- C13H11ClN2OPt [P-1]: HSE06 calculated E_gap 1.66 eV
- BaSrMgAsP [Cmc21]: r²SCAN+rVV10 calculated E_gap 1.26 eV
- Cs2Ag2NpSe4 [C2/m]: HSE06 calculated E_gap 1.43 eV
- WTe3 [P21/c]: HSE06 calculated E_gap 0.20 eV
- Cr2TiSe4 [Cm]: HSE06 calculated E_gap 0.00 eV
- AgCo2GaF8 [C2/m]: r²SCAN+U calculated E_gap 2.02 eV
- SrSnV2O8 [C2/c]: HSE06 calculated E_gap 4.86 eV
- SrNi2V2O8 [R-3]: HSE06 calculated E_gap 4.19 eV
- Cs3NaU3S8 [R-3m]: HSE06 calculated E_gap 2.37 eV
- Sc6Te2S [C2/m]: HSE06 calculated E_gap 0.00 eV
- GaPO4 [I-4]: HSE06 calculated E_gap 6.82 eV [experiment: GaPO4 (P3121): band gap 7.1 eV]
- Li2BeBr4 [I-42m]: HSE06 calculated E_gap 6.25 eV
- KCr5Te6Se2 [C2/m]: HSE06 calculated E_gap 0.00 eV
- Cs2Rb3OsO6 [C2/m]: HSE06 calculated E_gap 1.29 eV
- DyNiBi [F-43m]: HSE06 (remark: 4f levels left out) calculated E_gap 0.31 eV
- ordered TiTa1.5Nb0.5 [P21/m]: r²SCAN calculated E_gap 0.00 eV
- Ba2Nd2Cu2Ti2O11 [P4/mmm]: HSE06 (remark: 4f levels left out) calculated E_gap 2.70 eV
- C31H32BrN3O3 [P1]: HSE06 calculated E_gap 3.92 eV
- CaNi2As2 [P-3m1]: HSE06 calculated E_gap 0.00 eV [experiment: CaNi2As2 (I4/mmm): band gap 0 eV (a metal, no gap)]
- TaVRu [I4mm]: r²SCAN calculated E_gap 0.00 eV
- Mn3O(PO4)3 [P21/m]: HSE06 calculated E_gap 0.87 eV
- SrLa2Se4 [I-42d]: HSE06 calculated E_gap 2.64 eV
- BaFe2Se3 [Pmc21]: HSE06 calculated E_gap 2.02 eV [experiment: BaFe2Se3 (Pnma): band gap 0.25 eV (single crystal, 300 K, optical conductivity onset from reflectivity)]
- RaFeOsO6 [P312]: HSE06 calculated E_gap 1.31 eV
- NiFeTa4O12 [Cmmm]: HSE06 calculated E_gap 2.52 eV
- Cs6Po2O [P-3m1]: HSE06 calculated E_gap 2.32 eV
- Rb3Pr3P4S16 [P-1]: HSE06 (remark: 4f levels left out) calculated E_gap 3.27 eV
- Tl2SnF4 [P21/m]: HSE06 calculated E_gap 3.17 eV
- RbLaS2 [R-3m]: HSE06 calculated E_gap 3.47 eV [experiment: RbLaS2 (R-3m): band gap 3.84 eV (doped, band edge in photoluminescence excitation)]
- LuPSe4 [P-1]: r²SCAN+rVV10 calculated E_gap 1.39 eV
- CuNiAlF6 [P-31c]: r²SCAN+U calculated E_gap 1.03 eV
- CaY4S7 [Cm]: HSE06 calculated E_gap 1.94 eV